1. Ta3CeS6 (space group P6_322, #182): r²SCAN (remark: the magnetic order is undecided) magnetic moment 0.00 μ_B/atom
2. W3Ti (11-20) surface (space group R-3m, #166): r²SCAN work function 4.82 eV
3. AlGe8Sb (space group R3m, #160): r²SCAN+rVV10 shear modulus 47 GPa, elastic modulus 114 GPa
4. sulvanite-type Cu3VTe4 (space group P-43m), temperature: 300, carriers: electrons, doping: 19: r²SCAN second-best-axis μn at 300 K computed with AMSET 26 cm²/(V s), polar optical phonon (POP) fraction of intrinsic electron scattering at 300 K 87 %, inverse electron lifetime due to polar phonons in the impurity-free crystal at 300 K 25.7 per ps, electron mobility at n = 10¹⁹ cm⁻³ and 300 K (AMSET) 15 cm²/(V s), n-type electrical conductivity from AMSET at a carrier density of 10¹⁹ cm⁻³ and T = 300 K 24 S/cm, peak n-type thermoelectric power factor S²σ at 300 K along the most favorable axis, from AMSET 42.9 μW/(cm K²)
5. CuDyO3 (space group Pnma, #62): r²SCAN+U heat of formation -2.32 eV atom⁻¹
6. antiperovskite TlCa3N: r²SCAN shear modulus 38 GPa, elastic modulus 92 GPa
7. MoLiF4 (space group P2_1/c, #14): r²SCAN+U+rVV10 computed direct band gap 4.33 eV, bandgap calculated with spin–orbit coupling (SOC) 4.16 eV
8. cesium selenate (space group Pnma, #62): HSE atomic volume 22.6 Å³/atom; vs observed: volume = 21.71 Å³/atom (diffraction)
9. TaPtN2 (space group P6_3/mmc, #194): r²SCAN, harmonic lowest Γ-point optical phonon frequency (r2SCAN, negative if imaginary) 34 cm^-1, r2SCAN frequency of the highest-lying Γ phonon before the LO-TO correction 792 cm^-1, lowest r2SCAN phonon frequency at zone-boundary points q = G/2 (negative if imaginary) -111 cm^-1, frequency of the leading phonon instability in r²SCAN (negative, 0 if no mode is unstable) -121 cm^-1, maximum phonon energy ħω_max (r²SCAN) 792 cm^-1
10. SnLi6Ge (space group P4/mmm, #123): GGA-PBEsol heat of formation -0.37 eV atom⁻¹
11. Ho4CSe3 (space group Cmmm, #65): r²SCAN heat of formation -1.75 eV atom⁻¹
12. PbSr2 (space group Pnma, #62): r²SCAN heat of formation -0.72 eV atom⁻¹
13. Sc12Ni3N12H2 (space group P2_1/m, #11): r²SCAN shear modulus 143 GPa, elastic modulus 349 GPa
14. tetragonal tungstic oxide (space group P4/ncc, #130): r²SCAN+U atomic volume 13.5 Å³/atom; vs observed: volume = 13.74 Å³/atom (diffraction)
15. Zr3ScN3 (space group Cm, #8): GGA-PBEsol bulk modulus B 196 GPa
16. BF12C2ClO2 (space group P1, #1): r²SCAN+rVV10 bulk modulus B 9 GPa
17. MoO3 (space group P31c): HSE static k value 14.5; vs observed: MoO3 (Pnma): static permittivity = 35 (298 K)
18. Ta2Ca3N4 (space group P-3m1, #164): GGA-PBEsol shear modulus 39 GPa, elastic modulus 107 GPa
19. KB3S5 (space group C2, #5), gap: HSE06, wavelength: 589, thickness: 500: r²SCAN with independent particles and HSE06's gap spread in the absorption edge across light polarizations 0.08 eV, linear absorption coefficient at a wavelength of 589 nm 0.00 per μm, maximum theoretical power conversion efficiency (PCE) of a solar absorber layer 500 nm thick 1.6 %, electronic contribution to the relative permittivity at the independent-particle level 4.40, constringence 14.7
20. SnTiO3 (space group I4/m, #87): HSE06 with spin-orbit coupling where it matters, at 300 K hole density-of-states effective mass (HSE06) 0.89 m_0
21. SnPd3Mg6 (1 1 -2) surface (space group C2/c, #15): r²SCAN work function 3.43 eV
22. MgCu2O4 (space group I4_1/amd, #141): strained cells' levels (r²SCAN, without spin-orbit coupling) deformation potential E_def of the valence band 0.9 eV
23. SnAu2Sb (space group P-6m2, #187): r²SCAN, from the Fermi surface directionally averaged Drude plasma energy 6.62 eV
24. 2H-tungsten diselenide (space group P6_3/mmc, #194): PBEsol, with the gap widened to HSE06's ε∞ (scissor-corrected to the HSE06 gap) 11.0, ε_static (Eg widened to the HSE06 value) 11.2
25. In2Te3 (space group Cm), carriers: both: HSE min[E_VB1(k) − E_VB2(k)] for the top two valence bands near the VBM (HSE06) 0.03 eV
26. AuSbTe (space group P3m1, #156): PBEsol with the coupling to phonons Sommerfeld coefficient 4.92 mJ/(mol K²)
27. Au3V2N (space group P-3m1, #164): r²SCAN atomic volume 14.0 Å³/atom
28. NiFeSi2 (1 0 -1) surface (space group P2_1, #4): r²SCAN surface energy γ 1.80 J/m2
29. Cu7Ni (space group Fm-3m, #225): phonons alone in r²SCAN, at 300 K electron mean free path λ at 300 K (r2SCAN, with any SOC correction) 38.1 nm, phonon contribution to the electrical resistivity at 300 K 2.78 μΩ cm
30. molybdenum ditelluride (space group C2/m, #12): r²SCAN bulk modulus B 23 GPa; vs observed: MoTe2 (P63/mmc): bulk modulus = 39.41 GPa (powder, synchrotron X-ray diffraction in a diamond anvil cell)
31. BeOsGe (0001) surface (space group P3_112, #151): r²SCAN surface energy γ 1.97 J/m2
32. Sn2Ti5Cu7Na14O28 (space group C2/m, #12): r²SCAN+U frequency of the lowest Γ-point optical mode 92 cm^-1